Simulation summary

crystal & symmetry & system & expt. & theory & remark & result \\
\hline
corundum-type Ti2O3 & R-3c & [11-20] axis strained uniaxially by -1% & unstrained Ti2O3 (R-3c): band gap 0.1 eV & LDA & - & calculated bandgap energy 0.0 eV \\
Ag3Sb & Pmm2 & - & a = 2.979, b = 4.813, c = 5.215 Å (diffraction, on the paper's own axes), density 9.74 g/cm³ (dyscrasite) & PBEsol & - & a-axis length 3.152 Å; unit-cell parameter b 4.686 Å; lattice parameter c 5.105 Å; density ρ 9.808 g/cm³; avg. NN distance r_NN 2.901 Å \\
wurtzite GaP & - & - & GaP (F-43m): shear modulus 56 GPa (polycrystal, 298 K), Young's modulus 140 GPa & GFN1-xTB (tight binding) & - & Hill shear modulus 38.32 GPa; VRH Young's modulus 97.01 GPa; elastic stiffness coefficient c11 125.2 GPa; elastic stiffness coefficient c12 46.88 GPa; elastic stiffness coefficient c13 32.75 GPa; elastic stiffness coefficient c33 146.3 GPa \\
half-Heusler PdMnSb & - & - & a = 6.246 Å (C1_b half-Heusler, 298 K) & PBE & - & density ρ 7.819 g/cm³; avg. NN distance r_NN 2.693 Å; a-axis length 6.219 Å; ⟨d_NN⟩ (Pd site, 8-fold coordination) 2.693 Å \\
CdMg6Se2Te5 & R3m & - & - & PBE & - & average electron effective mass 0.17 mₑ \\
CaH2O2 & - & nanosheet, in the CdH2O2 lattice & - & r2SCAN & - & directional harmonic mean hole mass ⟨1/m_h*⟩⁻¹ 1.317 mₑ \\
ordered HgTe0.5S0.5 & R-3m & - & - & PET-OMat-S (machine-learned potential) & - & cell volume per atom 25 Å3/atom \\
SiGe2C & P-4m2 & - & - & PBEsol & - & density of states N(E) averaged over approximately E_F ± 0.2 eV 0.071 states/eV per atom \\
FePtPd3Ni3 & P-4m2 & - & - & LDA (VWN) & - & density of states N(E) averaged over approximately E_F ± 0.2 eV 1.331 states/eV per atom; electron spin polarization in an energy window around E_F -63.87 %; largest local magnetic moment (spin contribution) 3.125 μB \\
α-V2O5 & Pmmn & pressure: 0.5 GPa & V2O5 (layered V2O5 (PDF 41-1426), Pmmn) at ambient pressure: highest zone-centre phonon 996 cm⁻¹ (powder, operando Raman spectroscopy) & PBE+D3(BJ) & without LO-TO splitting & ω_max(Γ) 1031 1/cm \\
AlN & - & - & electronic permittivity 4.6, refractive index 2.1 (infrared) & r2SCAN & - & lowest zone-center optical phonon frequency (negative if imaginary) 249.6 1/cm; average ε_∞ 4.201; isotropically averaged refractive index n(λ → ∞) 2.050; signed birefringence (n_ε − n_ω) 0.047 \\
SnVS4 & - & nanosheet & - & PBEsol & - & density of states N(E) averaged over approximately E_F ± 0.2 eV 0.420 states/eV per atom; electron spin polarization in an energy window around E_F 51.31 %; largest local magnetic moment (spin contribution) 0.697 μB \\
Mn2SeTe & P2/m & +3% uniaxial strain along [001], other dimensions held & - & HSE06 & - & largest local magnetic moment (spin contribution) 4.502 μB \\
YGe2SbTe5 & P3m1 & - & - & SCAN & doubtful: it includes the strain energy of another functional's geometry & ΔE_f -0.5 eV/atom \\
ZnAgLuPr & P4mm & in the PrScAgZn lattice & - & r2SCAN & - & avg. Fermi velocity v_F 2.075 10⁵ m/s \\
RbO & Immm & - & a = 4.201 Å (experimental cell quoted from Crystal Structures 1, on the paper's own axes), density 3.8 g/cm³ & PBE & - & a-axis length 4.264 Å; unit-cell parameter b 6.064 Å; lattice parameter c 7.192 Å; density ρ 3.624 g/cm³; avg. NN distance r_NN 2.190 Å \\
ZrTiS4 & P-3m1 & +5.4% shear strain between [0001] and [1-100] & - & HSE06 & doubtful: the step to a band edge, which was taken from another method's bands, may not hold here & calculated bandgap energy 0.7 eV \\
ZnSnPAs & P3m1 & - & - & HSE06 & - & calculated bandgap energy 0.6 eV \\
Co3Sn2S2 & R-3m & spins ferromagnetic & Co3Sn2S2 (rhombohedral shandite-type kagome, R-3m): ordered moment 0.269 μB (for Co, 2 K, neutron powder diffraction) & PBE & - & largest local magnetic moment (spin contribution) 0.357 μB \\
W3NbS8 & P-6m2 & (0001) biaxial strain, ε = -2% & - & PBE+D3(BJ) & - & density of states N(E) averaged over approximately E_F ± 0.4 eV 0.192 states/eV per atom; strain energy E_s 13.45 meV per atom; mean biaxial stress (tension positive) -6.155 GPa \\
Sn4InPdAu2 & P2/m & (001) biaxial strain, ε = +0.75% & - & PBEsol & - & density of states N(E) averaged over approximately E_F ± 0.2 eV 0.421 states/eV per atom; strain energy E_s 0.510 meV per atom; mean biaxial stress (tension positive) 0.558 GPa \\
NbAlO4 & P-4m2 & - & - & PBE & - & lowest zone-center optical phonon frequency (negative if imaginary) 49.84 1/cm \\
InBPSb & Pmm2 & - & - & PET-MAD-S 1.6 (machine-learned potential) & doubtful: the cell is unstable against strain in DFT & incompressibility 66 GPa \\
FeKF3 & Pm-3m & - & volume 13.98 Å³/atom (diffraction) & PBEsol & not the ground state & cell volume per atom 14 Å3/atom \\
GaScO3 & R3c & - & - & LDA & - & average electron effective mass 0.49 mₑ \\
In2KCl3 & Immm & - & - & r2SCAN & - & ΔE_f -1.3 eV/atom \\
PbCdMnFe & P4mm & - & - & SevenNet-l3i5 (machine-learned potential) & without LO-TO splitting & ω_max(Γ) 165 1/cm \\
BiKGe2P4 & I-4 & - & - & PBE & - & density ρ 4.358 g/cm³; avg. NN distance r_NN 2.494 Å; a-axis length 6.884 Å; lattice parameter c 8.319 Å; ⟨d_NN⟩ (K site, 4-fold coordination) 2.970 Å \\
HfS2 & - & nanosheet, +4% uniaxial strain along the shortest lattice vector, other dimensions fixed & - & PET-MAD-S 1.6 (machine-learned potential) & - & strain energy E_s 13.66 meV per atom; 2D uniaxial stress σ (positive in tension) 2.794 N/m \\
PdPt3Mo2 & Pmm2 & (001) biaxial strain, ε = -1% & - & PBEsol & - & a-axis length 2.713 Å; unit-cell parameter b 3.885 Å; lattice parameter c 8.290 Å; density ρ 16.79 g/cm³; avg. NN distance r_NN 2.708 Å; shortest Pt–neighbor distance in the first coordination shell 2.699 Å \\
ordered Na0.5Li0.5AuGe & Imm2 & +2.4% (100) biaxial strain, out-of-plane dimension fixed & - & PBE+D3 & - & density of states N(E) averaged over approximately E_F ± 0.2 eV 0.274 states/eV per atom \\
BiTiLa2O6 & P4/mmm & - & - & PBE & - & net magnetization 0.1 μ_B/atom \\